Calculated properties

orthorhombic IrPS in Pmn2_1; DFT-LDA; atomic volume: 15 Å³ per atom
cubic BZO, 5 GPa; GGA-PBE; lowest zone-center optical phonon frequency (negative if imaginary): 100.8 cm⁻¹
monoclinic AlGa2N3 in Cc, ε_[100] = -1%, uniaxial; GGA-PBEsol; lattice constant a: 5.404 Å; lattice constant b: 9.487 Å; cell length c: 5.448 Å; density: 5.241 g cm⁻³; nearest-neighbor distance averaged over all atoms: 1.905 Å; minimum distance from Ga to its nearest neighbors: 1.939 Å
rhombohedral HfTa2WC4 in R3m; GGA-PBEsol; formation energy: -0.6 eV atom⁻¹
layered hexagonal aluminum nitride in P6_3/mmc, under biaxial strain of -0.75% in the (10-10) plane; HSE06@PBE; theoretical lowest direct bandgap: 4.605 eV; vs experimental value: AlN (F-43m): smallest direct gap 5.93 eV (film, spectroscopic ellipsometry)
rhombohedral In2AlGaO6 in R3, under biaxial strain of +0.8% in the (0001) plane; GGA-PBEsol; lattice constant a: 5.274 Å; cell length c: 13.66 Å; density: 6.396 g cm⁻³; nearest-neighbor distance averaged over all atoms: 1.983 Å; minimum distance from Ga to its nearest neighbors: 1.981 Å; largest Ga–ligand distance in the first coordination shell: 2.096 Å
GeSiO4 in P21, +3% uniaxial strain along [100], other dimensions held; HSE06@PBE; theoretical band gap: 6.1 eV
hexagonal Nb2CrN3 in P-6m2; PET-OMat-S (machine-learned potential) (remark: without LO-TO splitting); top zone-centre optical mode: 658 cm⁻¹